Calculated properties

GGA-PBEsol gives orthorhombic MgAg2GeS4 [Ama2] a lattice parameter a of 8.041 Å, a cell length b of 7.972 Å, a c of 10.88 Å, a D_calc of 4.201 g/cc, a mean nearest-neighbor separation of 2.321 Å and a mean interatomic distance between sulfur and its 4 nearest neighbouring atoms of 2.425 Å.
r²SCAN gives AcH2 [Fm-3m] a lattice parameter a of 5.916 Å. Experimentally, it has a = 5.67 Å (fcc).
r²SCAN gives a W-on-Nb substitution in Nb2CIn MAX phase (1 out of 16) a lattice parameter a of 3.177 Å, a c of 14.40 Å, an average distance from the dopant site to its 3 nearest neighbors of 2.135 Å and a lattice volume change on a per-atom basis of -0.676 %.
GGA-PBEsol predicts that a (100)-oriented film of indium monoantimonide (~14 Å thick) has a lattice parameter a of 3.166 Å, a cell length b of 5.816 Å, a mean nearest-neighbor separation of 2.984 Å and a thickness excluding van der Waals radii of 11.99 Å.
GGA-PBEsol gives SnGeTiSiO8 [Imm2] a lattice parameter a of 6.357 Å, a cell length b of 6.418 Å and a c of 5.838 Å.
GGA-PBEsol predicts that CrB-type PbBa has a lattice parameter a of 5.300 Å, a cell length b of 12.64 Å, a c of 4.781 Å, a D_calc of 7.145 g/cc, a mean nearest-neighbor separation of 3.367 Å and a smallest interatomic separation of 3.097 Å. Measurements on PbBa (Cmcm) find a = 5.29, b = 12.6, c = 4.78 Å (on the paper's own axes).
GGA-PBE gives a Pt-on-Au substitution (next to 12 Au) in rhombohedral CuAu4 [R-3m] (1 out of 28) a lattice parameter a of 2.901 Å, a c of 34.69 Å, an average distance from the dopant site to its 12 nearest neighbors of 2.915 Å and a lattice volume change on a per-atom basis of -0.533 %.
GGA-PBEsol gives θ-Ga2Cu [P4/mmm] a lattice parameter a of 2.801 Å, a c of 5.755 Å, a D_calc of 7.465 g/cc, a mean nearest-neighbor separation of 2.512 Å and a smallest interatomic separation of 2.484 Å. As measured, it has a = 2.83, c = 5.839 Å (diffraction).